Computed values

Q: What does PBE give for CrCa<sub>3</sub>N<sub>3</sub> (P6<sub>3</sub>/m) (at 5 GPa)?
A: The lattice parameter along the a axis is 7.137 angstrom, the lattice parameter c is 4.924 angstrom, the mass density is 3.276 g/cm3, the nearest-neighbor distance averaged over all atoms is 2.047 angstrom and the mean bond length between the Ca site and its 5 nearest neighbours is 2.518 angstrom.

Q: What does PBE give for NbY (Cm) (-3% uniaxial strain along [100])?
A: The lattice parameter along the a axis is 9.037 angstrom, the b is 6.126 angstrom, the lattice parameter c is 6.010 angstrom, the mass density is 6.163 g/cm3, the nearest-neighbor distance averaged over all atoms is 2.880 angstrom and the shortest Nb–neighbor distance in the first coordination shell is 2.577 angstrom.

Q: What does PBE give for Cd<sub>6</sub>SSe<sub>2</sub>Te<sub>3</sub> (Cm) (-0.75% biaxial strain in the (001) plane)?
A: The lattice parameter along the a axis is 16.55 angstrom, the b is 4.475 angstrom, the lattice parameter c is 10.80 angstrom, the mass density is 5.373 g/cm3, the nearest-neighbor distance averaged over all atoms is 2.694 angstrom and the shortest S–neighbor distance in the first coordination shell is 2.590 angstrom.

Task: estimate the PBE result for LaGaAs2 (P3m1) (at 4 GPa).
Answer: lattice parameter along the a axis 4.203 angstrom, lattice parameter c 7.573 angstrom, mass density 5.137 g/cm3, nearest-neighbor distance averaged over all atoms 2.562 angstrom and mean bond length between the La site and its 4 nearest neighbours 2.848 angstrom

Q: What does PBEsol give for Ti<sub>5</sub>NbO<sub>12</sub> (C2/m) (-1.6% biaxial strain in the (001) plane)?
A: The lattice parameter along the a axis is 8.676 angstrom, the b is 6.465 angstrom, the lattice parameter c is 7.211 angstrom, the mass density is 4.662 g/cm3, the nearest-neighbor distance averaged over all atoms is 1.936 angstrom and the shortest O–neighbor distance in the first coordination shell is 1.903 angstrom.

Task: estimate the PBE result for FeCo (Cmmm).
Answer: lattice parameter along the a axis 2.835 angstrom, b 4.016 angstrom, lattice parameter c 12.07 angstrom, mass density 8.320 g/cm3, nearest-neighbor distance averaged over all atoms 2.449 angstrom and shortest Co–X distance (X any atom) 2.443 angstrom
Experimentally, FeCo (wairauite, Pm-3m) has a density of 8.23 g/cm³ (calculated from X-ray cell).

Q: What does PBEsol give for Cd2SeTe (R-3m)?
A: The lattice parameter along the a axis is 4.093 angstrom, the lattice parameter c is 20.43 angstrom, the mass density is 7.253 g/cm3 and the nearest-neighbor distance averaged over all atoms is 2.879 angstrom.

Q: What does PBEsol give for Ni<sub>2</sub>PdFe (R3m)?
A: The lattice parameter along the a axis is 2.576 angstrom, the lattice parameter c is 24.75 angstrom, the mass density is 9.796 g/cm3 and the nearest-neighbor distance averaged over all atoms is 2.488 angstrom.

Task: estimate the PBE result for TlErSeTe (R3m).
Answer: lattice parameter along the a axis 4.333 angstrom, lattice parameter c 23.67 angstrom, mass density 7.482 g/cm3 and nearest-neighbor distance averaged over all atoms 3.068 angstrom

Task: estimate the rev-vdW-DF2 result for TiNiCl<sub>6</sub> (R3) (+3% biaxial strain in the (0001) plane).
Answer: lattice parameter along the a axis 6.160 angstrom, lattice parameter c 16.90 angstrom, mass density 2.864 g/cm3, nearest-neighbor distance averaged over all atoms 2.365 angstrom, shortest Ti–neighbor distance in the first coordination shell 2.360 angstrom and longest center-to-vertex distance in the Ti coordination polyhedron 2.362 angstrom

Task: estimate the PBEsol result for Mo<sub>2</sub>W<sub>2</sub>Nb (Fmmm).
Answer: lattice parameter along the a axis 3.161 angstrom, b 4.475 angstrom, lattice parameter c 22.43 angstrom, mass density 13.65 g/cm3, nearest-neighbor distance averaged over all atoms 2.713 angstrom and shortest Nb–neighbor distance in the first coordination shell 2.740 angstrom

Task: estimate the PBEsol result for ReTiCa<sub>2</sub>O<sub>6</sub> (Fm-3m).
Answer: lattice parameter along the a axis 7.758 angstrom, mass density 5.837 g/cm3 and nearest-neighbor distance averaged over all atoms 2.095 angstrom

Task: estimate the r2SCAN result for IrRu<sub>3</sub> (P-3m1) (-2% biaxial strain in the (11-20) plane).
Answer: lattice parameter along the a axis 2.684 angstrom, lattice parameter c 16.88 angstrom, mass density 15.37 g/cm3, nearest-neighbor distance averaged over all atoms 2.596 angstrom, shortest Ir–neighbor distance in the first coordination shell 2.629 angstrom and longest center-to-vertex distance in the Ir coordination polyhedron 2.753 angstrom

Q: What does PBE give for Pt<sub>2</sub>Co<sub>3</sub>Mn<sub>3</sub> (P4mm) (remark: not the ground state)?
A: The lattice parameter along the a axis is 3.790 angstrom, the lattice parameter c is 7.444 angstrom, the mass density is 11.37 g/cm3, the nearest-neighbor distance averaged over all atoms is 2.576 angstrom, the shortest Mn–neighbor distance in the first coordination shell is 2.593 angstrom and the longest center-to-vertex distance in the Mn coordination polyhedron is 2.820 angstrom.

Task: estimate the PBE result for W<sub>6</sub>YP<sub>4</sub>Cl<sub>4</sub> (P-1) (-0.8% uniaxial strain along [010]).
Answer: lattice parameter along the a axis 6.557 angstrom, b 6.512 angstrom, lattice parameter c 6.597 angstrom, mass density 8.623 g/cm3, nearest-neighbor distance averaged over all atoms 2.484 angstrom and shortest W–neighbor distance in the first coordination shell 2.448 angstrom

Task: estimate the PBE result for a free-standing 2D crystal of SnHfSeS<sub>3</sub> (+0.8% uniaxial strain in its plane, at right angles to a shortest lattice vector).
Answer: lattice parameter along the a axis 7.380 angstrom, b 13.15 angstrom, nearest-neighbor distance averaged over all atoms 2.583 angstrom, thickness t measured between outermost atomic centres 3.260 angstrom, shortest Sn–neighbor distance in the first coordination shell 2.581 angstrom and longest center-to-vertex distance in the Sn coordination polyhedron 2.682 angstrom

Q: What does PBE+D3(BJ) give for 1T''-NbTe<sub>2</sub> (at 6 GPa)?
A: The lattice parameter along the a axis is 13.90 angstrom, the b is 3.518 angstrom, the lattice parameter c is 8.899 angstrom, the mass density is 8.399 g/cm3, the nearest-neighbor distance averaged over all atoms is 2.711 angstrom and the shortest Te–neighbor distance in the first coordination shell is 2.653 angstrom.
Experimentally, NbTe2 (C2/m) has a = 19.436, b = 3.645, c = 9.327 Å (single crystal, 295 K, single-crystal XRD, on the paper's own axes). Experimentally, NbTe2 (C2/m) at ambient pressure has a density of 7.6 g/cm³.

Q: What does PBEsol give for AuAsSSe (R3m) (at 3 GPa)?
A: The lattice parameter along the a axis is 3.695 angstrom, the mass density is 7.162 g/cm3, the nearest-neighbor distance averaged over all atoms is 2.350 angstrom and the mean bond length between the As site and its 6 nearest neighbours is 2.576 angstrom.

Q: What does PBE give for Zn<sub>3</sub>Ni<sub>2</sub>Pr<sub>4</sub>Nd (P4/mmm)?
A: The lattice parameter along the a axis is 3.632 angstrom and the lattice parameter c is 18.18 angstrom.

Q: What does PBE+U give for Gd<sub>4</sub>S<sub>3</sub>Br<sub>6</sub> (C2/c)?
A: The lattice parameter along the a axis is 29.81 angstrom, the b is 6.754 angstrom, the lattice parameter c is 7.073 angstrom and the lattice angle β of the conventional cell is 94.60 degrees.

Q: What does PBEsol give for Al<sub>2</sub>PAs (Cc)?
A: The lattice parameter along the a axis is 13.65 angstrom, the b is 7.884 angstrom, the lattice parameter c is 6.825 angstrom, the mass density is 3.066 g/cm3, the nearest-neighbor distance averaged over all atoms is 2.392 angstrom and the lattice angle β of the conventional cell is 109.5 degrees.

Q: What does PBE give for CrNi3 (R-3m)?
A: The lattice parameter along the a axis is 2.490 angstrom, the lattice parameter c is 24.60 angstrom, the mass density is 8.601 g/cm3, the nearest-neighbor distance averaged over all atoms is 2.490 angstrom, the shortest Ni–neighbor distance in the first coordination shell is 2.490 angstrom and the longest center-to-vertex distance in the Ni coordination polyhedron is 2.515 angstrom.

Q: What does PBEsol give for Sn<sub>5</sub>Ge<sub>7</sub>Si<sub>4</sub> (P3m1)?
A: The lattice parameter along the a axis is 4.139 angstrom, the lattice parameter c is 27.44 angstrom, the mass density is 4.955 g/cm3 and the nearest-neighbor distance averaged over all atoms is 2.492 angstrom.

Task: estimate the PBEsol result for NbTaB<sub>2</sub> (Amm2) (+2% uniaxial strain along [100]).
Answer: lattice parameter along the a axis 3.211 angstrom, b 3.249 angstrom, lattice parameter c 8.641 angstrom, mass density 10.88 g/cm3, nearest-neighbor distance averaged over all atoms 2.157 angstrom and shortest Ta–neighbor distance in the first coordination shell 2.400 angstrom